{"formula": "SrCaBN₂H", "sg": "Pnma, #62", "xc": "PBEsol ΔSCF, scaled to measurement", "est. first 4f-to-5d transition energy of Ce(III) in absorption [eV]": 2.34}
{"formula": "α-hexacelsian (BaAl₂Si₂O₈)", "experiment": "BaAl2Si2O8 (P21/c): volume 14.31 Å³/atom (diffraction)", "xc": "r2SCAN", "mean atomic volume [Å3/atom]": 14.6}
{"formula": "W35C37", "sg": "Cm", "xc": "r2SCAN", "net magnetic moment μ [μ_B/atom]": 0.00}
{"formula": "Na₂Li₂Sr₂CaSi₂N₆", "sg": "P1, #1", "case": "(101)-oriented surface", "xc": "r2SCAN", "remark": "may be polar", "specific surface energy [J m-2]": 0.95}